Calculated properties

At the PBEsol level, HgAt [F-43m, #216] (using the AgAt cell parameters) shows a density of states within about 0.2 eV of the Fermi level of 0.574 states/eV per atom and a mean Fermi velocity of 5.109 10⁵ m/s.
At the SevenNet-l3i5 (machine-learned potential) level, LuSbO4 [C2/m] (remark: without LO-TO splitting) shows a highest zone-center phonon frequency of 838 cm⁻¹.
At the r²SCAN level, Cd2GeSiP4 [I-4, #82] shows a lowest optical phonon at the zone centre (negative if imaginary) of 67.04 cm⁻¹, a mean lattice thermal conductivity at 300 K of 13.14 W/(m K), a lattice thermal conductivity across the c axis at 300 K of 13.35 W/(m K), a lattice thermal conductivity along the c axis at 300 K of 12.72 W/(m K) and a mean lattice thermal conductivity at 300 K with a single isotope of each element of 13.49 W/(m K).
According to TM, AlB2-type ScB2 [P6/mmm] has a volume of 9.9 Å³ per atom. In the lab, it shows a volume of 10.08 Å³/atom (diffraction).
According to PBEsol, Mg2SiO4 [P-3m1, #164] has a static dielectric constant of 7.9. Experimentally, Mg2SiO4 (forsterite, Pnma) has a static permittivity of 6.2 (298 K).
At the PET-OMat-S (machine-learned potential) level, ZrCoNiZn [F-43m, #216] (+1% uniaxial deformation along [111]) shows a volume of 14.1 Å³ per atom.
According to LDA, Fe3Al2Si [P4/mmm, #123] (remark: doubtful: it includes the strain energy of another functional's geometry) has a formation energy of -0.51 eV per atom.
According to SCAN+rVV10, Ga2S3 [Imm2] (+1% biaxial strain in the (001) plane) has an energy relative to the unstrained cell of 0.798 meV/atom and a mean in-plane stress, positive in tension of 0.585 GPa.
At the r²SCAN level, C15 NbCr2 (under uniaxial strain of +2.4% in the [110] direction, other dimensions fixed) shows a calculated band gap of 0.00 eV.
According to HSE06, MgZn2O3 [I-4m2, #119] (+2% biaxial strain in (001), no Poisson relaxation) has a calculated smallest direct gap of 3.063 eV. In experiments on MgZn2O3 (alloy, P63mc), the band gap is 3.99 eV (film, optical transmission).
At the PBEsol+D3 level, ordered Mg0.75Cd0.25S [Cmmm, #65] shows a formation energy of -1.34 eV per atom.
According to MS0, Cs2KCl3 [P-3m1] has a volume of 39.1 Å³ per atom.
At the HSE06 level, AgTlInAlF6 [F-43m, #216] shows a volume of 15.9 Å³ per atom.
At the PBEsol level, YKSe2 [P-3m1, #164] shows a lowest optical phonon at the zone centre (negative if imaginary) of 81.53 cm⁻¹, a mean lattice thermal conductivity at 300 K of 3.681 W/(m K), a lattice thermal conductivity across the c axis at 300 K of 4.639 W/(m K), a lattice thermal conductivity along the c axis at 300 K of 1.764 W/(m K) and a mean lattice thermal conductivity at 300 K with a single isotope of each element of 3.745 W/(m K).
According to r²SCAN, HfZr2Pt3Zn3 [Amm2, #38] has a density of states within about 0.4 eV of the Fermi level of 0.585 states/eV per atom, a highest zone-centre vibration of the computed cell of 208.9 cm⁻¹ and an energy of mixing from ZrPtZn and HfPtZn in the P-62m structure of -0.066 meV/atom.
At the PBEsol level, BaLa2ZrO6 [R3, #146] (remark: without LO-TO splitting) shows a highest zone-center phonon frequency of 591 cm⁻¹.
At the LDA level, RbK2CuSe2 [I4/mmm] (remark: doubtful: it includes the strain energy of another functional's geometry) shows a formation energy of -0.79 eV per atom.
According to M06-HF, YZnSbO [P4/nmm, #129] has a calculated smallest direct gap of 6.158 eV.
According to PBEsol, HgTlAs3O6 [R3, #146] has a volume of 19.5 Å³ per atom.
According to PBEsol, BaWS4 [I41/amd, #141] has a mean electron effective mass of 0.59 electron masses.
At the rigid-ion Morse (force field) level, zircon-type ZrSiO4 (+4.5% biaxial strain in (110), no Poisson relaxation) shows an energy relative to the unstrained cell of 67.87 meV/atom and a mean in-plane stress, positive in tension of 19.83 GPa.
At the PBEsol level, PdGe [P213, #198] (under 5 GPa pressure) shows a density of states within about 0.2 eV of the Fermi level of 0.329 states/eV per atom.
At the r²SCAN level, AlAsS3Se [P1] shows a formation energy of -0.51 eV per atom.
According to r²SCAN, BaTiO3 [P21/m, #11] has a lowest optical phonon at the zone centre (negative if imaginary) of 53.96 cm⁻¹.
At the B3LYP level, CuGaSeS [Cc, #9] (remark: doubtful: it includes the strain energy of another functional's geometry) shows an energy of mixing from CuGaSe2 and CuGaS2 in the I-42d structure of 6.617 meV/atom.
At the HSE06 level, Na3Ag3Sb2 [R-3m, #166] (-1% uniaxial deformation along [0001]) shows a mean transverse strain of 0.222 %.
According to PBEsol+DMFT, Ta2FeCoPd4 [Cmmm, #65] has a largest lasting moment of a d shell in the paramagnet of 1.911 μB, a largest instantaneous moment of a d shell of 2.358 μB and a mass enhancement of the quasiparticles of 3.414.
At the r²SCAN level, In4GaAsSb4 [R3m, #160] shows a density of states within about 0.2 eV of the Fermi level of 0.036 states/eV per atom.
According to PET-OMat-S (machine-learned potential), CoPdSi [F-43m, #216] has a shear modulus (Hill average) of 56.85 GPa, a Young's modulus (Hill average) of 153.2 GPa, an elastic constant C11 of 295.5 GPa, an elastic constant C12 of 103.6 GPa, an elastic constant C44 of 39.49 GPa and a Poisson's ratio (Hill average) of 0.348.
At the PBEsol+U level, BaSnV2O8 [P-3m1, #164] shows a volume of 16.2 Å³ per atom.
According to HSE06, In2Al2PSb3 [Pmm2, #25] has a calculated band gap of 1.02 eV.
According to r²SCAN, tetragonal PtS ((110) in-plane biaxial strain of -1.6%) has an energy relative to the unstrained cell of 4.561 meV/atom and a mean in-plane stress, positive in tension of -2.433 GPa.